DFT results

* sodium sulphide (space group Fm-3m), at 4 GPa: GW (G0W0 from PBE) calculated band gap Eg 4.70 eV
* MnFePdNi5 (space group P4/mmm): r²SCAN+rVV10 average DOS within approximately ±0.2 eV of the Fermi level 0.487 states/eV per atom, spin polarization near the Fermi level -41.19 %, max. atomic spin moment ms 3.638 μ_B
* PdCo2RuGe2 (space group P-6m2): LDA calculated band gap Eg 0.00 eV
* Ni3Ag2Cu (space group P3m1): PBE average DOS within approximately ±0.4 eV of the Fermi level 1.046 states/eV per atom, spin polarization near the Fermi level -55.19 %, max. atomic spin moment ms 0.714 μ_B
* LiBiZr2O6 (space group Pmm2): MACE-MPA-0+D3(BJ) (machine-learned potential) lowest ω_opt(Γ) (< 0 if imaginary) -107.3 cm^-1
* Li2CuAs (space group Fm-3m), lattice parameters set to Li2CuSb values: PBEsol ⟨dNN⟩ 2.706 Å, mean distance d_avg of the 8 nearest atoms from the As site 2.706 Å
* Sc2GaAlO6 (space group R3), at 10 GPa: PBEsol volumetric change -4.846 %
* cobalt(II) telluride (space group P63/mmc): RPBE ΔHf 0.02 eV/atom [expt.: formation enthalpy -38 kJ/mol (298 K)]
* ScGaAl2N4 (space group Pm), uniaxially strained by +0.75% along [010]: PET-MAD-S 1.6 (machine-learned potential) E_strain 0.512 meV per atom, tension-positive uniaxial stress 1.895 GPa
* ZrMoTe4 (space group Pmn21): rev-vdW-DF2 average DOS within approximately ±0.4 eV of the Fermi level 0.625 states/eV per atom
* scandium tantalate (space group P-1), uniaxially strained by +0.5% along [100]: PBEsol cell volume per atom 10.8 Å³/atom
* anti-litharge copper iodide, uniaxially strained by -1% along [110]: PBE0 calculated band gap Eg 3.46 eV [expt.: unstrained CuI (F-43m): band gap 2.95 eV]
* Cr6Co16Ge7 (space group Fm-3m): PBE net magnetization 0.85 μB/atom
* Sn2ZrPtS4Se4, 2D slab, +3% in-plane uniaxial strain perpendicular to the shortest lattice vector: r2SCAN lateral strain ε_lat (in-plane) -0.775 %
* Nb2S5 (space group I4/mmm): MACE-MPA-0 (machine-learned potential) (remark: without LO-TO splitting) maximum zone-center phonon frequency (no LO-TO splitting) 442 cm^-1
* Al4Te2SeS (space group P3m1), on the lattice of Ga4Te2SeS: PBE+D3(BJ) calculated direct gap Eg,dir 0.978 eV
* CdZrO3 (space group Pm-3m): PBEsol ΔHf -2.17 eV/atom
* SrSn3O4 (space group Cm): r²SCAN+rVV10 ΔHf -1.69 eV/atom
* Co4NiSi10 (space group C2/m): PET-OMat-S (machine-learned potential) Voigt–Reuss–Hill shear modulus 63.49 GPa, E_Hill 168.8 GPa, Poisson's ratio (Voigt–Reuss–Hill average) 0.329, longitudinal sound velocity vl (polycrystalline) 7.087 km s⁻¹, transverse sound velocity vt of the polycrystalline aggregate 3.578 km s⁻¹, θD from elastic constants 510.0 K
* Ca2YTaF12 (space group C222): BLYP (remark: doubtful) harmonic mean of the directional hole effective masses 5.091 m_e
* Al4PN3 (space group P-43m): PBEsol cell volume per atom 12.7 Å³/atom
* ordered CuIn0.5Al1.5 (space group Fmm2), +0.75% shear, axes [001] and [010]: PET-OMat-S (machine-learned potential) E_strain 0.045 meV per atom, shearing stress (τ) 0.143 GPa
* fluorite-type strontium chloride: PBEsol ρ_calc 3.193 g/cm3, ⟨dNN⟩ 2.991 Å, cell parameter a 6.909 Å, mean distance d_avg of the 4 nearest atoms from the Cl site 2.991 Å [expt.: density 3.052 g/cm³ (fluorite, 300 K, X-ray density), a = 6.98 Å (C1 (fluorite or antifluorite type))]
* rubidium hydrogen sulfide (space group P21/m): PBEsol ΔHf -0.80 eV/atom [expt.: RbHS (R-3m): formation enthalpy -62.4 kcal/mol, or -0.902 eV/atom (298 K)]